Simulation summary

formula, space group, method, formation energy from the elements [eV atom⁻¹], expt.
Y2ScBC3, Cmcm, r2SCAN, -0.6, -
K2AgFeI6, "P21/c, No. 14", r2SCAN+rVV10, -0.8, -
TiFe3N, "P4/nmm, No. 129", r2SCAN, -0.7, -
MgNbO3F, "Pc, No. 7", r2SCAN, -3.1, -
Cu7B6S6, "R-3, No. 148", HSE06, -0.3, -
CaMg(AsO4)F, "C2/c, No. 15", r2SCAN, -2.7, -
hollandite TiO2, I4/m, HSE06, -3.1, TiO2 (phase not stated): formation enthalpy -944.7 kJ/mol (from enthalpy of combustion of the metal)
SrWO4 (strontium tungsten oxide), "Cmcm, No. 63", PBE, -2.6, SrWO4 (I41/a): formation enthalpy -398.3 kcal/mol (298 K)
Tl2AgBSe4, "Cm, No. 8", r2SCAN+rVV10, -0.2, -
ErIrPtSi2, "P4/nmm, No. 129", PBE, -1.0, -
Fe3Zn, Cmmm, r2SCAN, 0.0, -
HgCdTe2, "Pbam, No. 55", r2SCAN+rVV10, -0.3, -
K5BiO5, "Cm, No. 8", r2SCAN, -1.4, -
V2OBr2, "I4/mmm, No. 139", r2SCAN+U+rVV10, -1.4, -
CsCrP2S7, "C2, No. 5", PBE, -0.6, -
Sr2FeO3Cl, "P4/nmm, No. 129", r2SCAN+U+rVV10, -2.7, -
(ClO2F)2(Cl2)(ClF3)2, "P-1, No. 2", r2SCAN+rVV10, -0.5, -
LiZnN, P63/mmc, r2SCAN, -0.2, "LiZnN (F-43m): formation enthalpy -137 kJ/mol, or -0.475 eV/atom (powder, high-temperature oxide melt drop solution calorimetry)"
Hg2O (dimercury oxide), "P3112, No. 151", r2SCAN+rVV10, -0.3, -
CsHS (cesium bisulfide), "P4/nmm, No. 129", r2SCAN, -0.9, "CsHS (Pm-3m): formation enthalpy -263 kJ/mol, or -0.909 eV/atom (298 K)"
LuFe2Si2, I4/mmm, PBE, -0.7, -
La2CuRuO6, "P-1, No. 2", r2SCAN, -2.4, -
Rb2LiInI6, "Fm-3m, No. 225", r2SCAN+rVV10, -1.2, -
TlYS2, P-3m1, r2SCAN, -1.7, -
CsHg2I5, "P321, No. 150", r2SCAN+rVV10, -0.7, -
ScNiSn, P-62m, r2SCAN, -0.6, -
LiV3O2N2, "P63/mmc, No. 194", r2SCAN, -2.0, -
ScW2CoB4, "Immm, No. 71", PBE, -0.3, -
KBaCeBiO6, "F-43m, No. 216", r2SCAN, -2.4, -
MnCrF4, "P-1, No. 2", r2SCAN+U, -2.8, -
BaSmCuS3, "Cmcm, No. 63", PBE, -1.7, -
NaNiAs, "P4/nmm, No. 129", r2SCAN, -0.4, -